Computed values

trigonal ordered Cd$_{0.375}$Hg$_{0.25}$Zn$_{0.375}$S [P3m1] by DFT-r2SCAN => volume per atom 23.3 Å^3/atom
SrPbTeO6 [P312] by DFT-HSE06 => theoretical minimum vertical band gap 3.449 eV
Ag10InSn [C2/m], +3% biaxial strain in the (001) plane, other dimensions held by DFT-r2SCAN => average nearest-neighbor distance 2.942 Å, minimum first-shell coordination distance d$_{min}$ of Sn 2.987 Å, longest Sn bond length in the first coordination shell 3.091 Å
rhombohedral PbSn$_4$Se$_5$ [R-3m] by DFT-PBEsol => softest optical mode frequency at q = 0 (negative if unstable) 36.39 cm⁻¹
monoclinic Sr$_2$Au$_4$ZnAgAl$_4$ [C2/m], at 0.5 gigapascals by r2SCAN+D4 => volume per atom 20.6 Å^3/atom
triclinic ZnGa$_2$STe$_2$Se [P1] by DFT-r2SCAN => cell length a 5.763 Å, unit-cell parameter b 5.832 Å, lattice parameter c 6.863 Å, mass density 5.061 g/cm³, average nearest-neighbor distance 2.426 Å, minimum first-shell coordination distance d$_{min}$ of S 2.314 Å
tetragonal Ta$_2$Pb [I4/mmm], biaxially strained by -1.2% in the (110) plane by MS2 => electronic density of states near the Fermi level (within about 0.2 eV) 0.406 states/eV per atom, mean carrier speed at the Fermi energy 5.358 10⁵ m/s, E(ε) − E(0) 5.986 meV per atom, mean in-plane stress σ$_∥$ (positive = tensile) -4.139 GPa
trigonal Mg$_2$Y$_3$Zn [P-3m1] by r2SCAN-L => electronic density of states near the Fermi level (within about 0.2 eV) 1.107 states/eV per atom
tetragonal ordered Sn$_{0.125}$Ge$_{0.875}$ [I-42m] by vdW-DF3-opt2 => theoretical band gap 0.00 eV [observed: Sn0.125Ge0.875 (alloy, Fd-3m): band gap 0.46 eV (film, 295 K, photoluminescence peak)]
orthorhombic TiCuZnCd [Pmmm], at the lattice parameters of TiCuZnAl by DFT-HSE06 (remark: doubtful: it relaxed to a cell whose proportions differ from the given one's by over 8%) => softest optical mode frequency at q = 0 (negative if unstable) 90.44 cm⁻¹
trigonal MgAgCl$_3$ [P-31m], biaxially strained by +2.4% in the (11-20) plane by DFT-PBEsol => theoretical minimum vertical band gap 3.107 eV
cubic RuRhAl$_2$ [Fm-3m] by DFT (LDA) => electronic density of states near the Fermi level (within about 0.2 eV) 0.290 states/eV per atom, mean carrier speed at the Fermi energy 8.051 10⁵ m/s
tetragonal HfTiCu [P4/nmm] by DFT-HSE06 => bulk elastic modulus 124 GPa
tetragonal ordered TaTiGe$_{0.5}$Si$_{0.5}$ [P4mm], at the lattice parameters of Ta$_2$V$_2$GeSi by DFT-PBEsol => electronic density of states near the Fermi level (within about 0.2 eV) 0.561 states/eV per atom, unscreened plasma energy averaged over polarisation directions 4.278 eV, in-plane Drude plasma frequency 4.760 eV, bare c-axis plasma frequency ω$_p$,c 3.095 eV, direction-averaged ρλ 12.44 10⁻¹⁶ Ω m², basal-plane ρλ 10.04 10⁻¹⁶ Ω m²
trigonal Ba$_3$HfTiSnO$_9$ [P3m1] by DFT-r2SCAN => mean high-frequency relative permittivity 4.688, orientationally averaged refractive index in the long-wavelength limit 2.165, optical birefringence (extraordinary minus ordinary) -0.010
BiSbO4 [Cm] by MACE-MPA-0 (machine-learned potential) => bulk elastic modulus 91 GPa
tetragonal Hf$_4$PtCu [P4/mmm] by DFT-PBEsol => C$_{33}$ 172.5 GPa, C$_{44}$ 78.90 GPa, Poisson's ratio (Voigt–Reuss–Hill average) 0.324, v$_L$ (polycrystal) 3.918 km s⁻¹, shear sound speed (polycrystalline) 1.998 km s⁻¹, Debye temperature from elastic constants 251.8 K
triclinic ZnCuP$_2$O$_7$ [P1] by DFT-PBEsol => directionally averaged hole effective mass (harmonic mean) 1.308 m₀, Hill shear modulus 43.76 GPa, VRH-averaged elastic modulus E 113.6 GPa, largest on-site spin moment 0.654 μ_B, Poisson's ratio (Voigt–Reuss–Hill average) 0.298, v$_L$ (polycrystal) 6.061 km s⁻¹
tetragonal BaAuIn$_3$ [I4mm], biaxially strained by +1% in the (110) plane by optPBE-vdW => electronic density of states near the Fermi level (within about 0.2 eV) 0.434 states/eV per atom, E(ε) − E(0) 1.182 meV per atom, mean in-plane stress σ$_∥$ (positive = tensile) 0.701 GPa
NiTeSe4 [P-1] by rVV10 => formation energy from the elements -0.03 eV/atom
MgRuAl [Pmmm] by DFT-r2SCAN => electronic density of states near the Fermi level (within about 0.4 eV) 0.392 states/eV per atom, spin polarisation near the Fermi level -0.53 %, largest on-site spin moment 0.337 μ_B
trigonal PbSi$_4$C$_4$Sn [P3m1] by optB88-vdW (remark: doubtful: it includes the strain energy of another functional's geometry) => formation energy from the elements 0.22 eV/atom
β-cristobalite SiO2 [I-42d] by DFT-HSE06 => theoretical minimum vertical band gap 7.551 eV [observed: SiO2 (P42/mnm): optical gap 8.75 eV (single crystal, 290 K, optical absorption threshold)]
monoclinic NaAlSe$_2$ [C2], [010] axis strained by +2.4%, remaining dimensions unchanged by DFT-PBEsol (remark: without LO-TO splitting) => maximum zone-center phonon frequency (no LO-TO splitting) 435 cm⁻¹
γ-InSe [R3m] by PET-OMat-S+D3(BJ) (machine-learned potential) (remark: without LO-TO splitting) => maximum zone-center phonon frequency (no LO-TO splitting) 221 cm⁻¹ [observed: highest zone-centre phonon 225 cm⁻¹ (γ (3R), single crystal, A1 nonpolar mode, Raman scattering)]
hexagonal calcium telluride (CaTe) [P6$_3$/mmc] by DFT (LDA) => volume per atom 30.4 Å^3/atom [observed: CaTe (Fm-3m): volume 31.93 Å³/atom (diffraction)]
tetragonal HfTiMoAg [P4mm] by WC => theoretical band gap 0.00 eV
cubic HfIrPdIn [F-43m] by PET-OMAD-S (machine-learned potential) => bulk elastic modulus 178 GPa
cubic ZnTiIrGa [F-43m], at the lattice parameters of MgTiIrGa by SCAN => theoretical minimum vertical band gap 0.694 eV
orthorhombic HfWGa [Imma] by DFT-PBEsol => bulk elastic modulus 184 GPa
orthorhombic Ca$_2$PF [Pmmn], (001) plane strained biaxially by +3%, remaining dimensions unchanged by PBEsol+D3 => theoretical band gap 1.19 eV
rhombohedral FrRb$_2$Ag$_3$Bi$_2$ [R-3m] by DFT-HSE06 => formation energy from the elements -0.32 eV/atom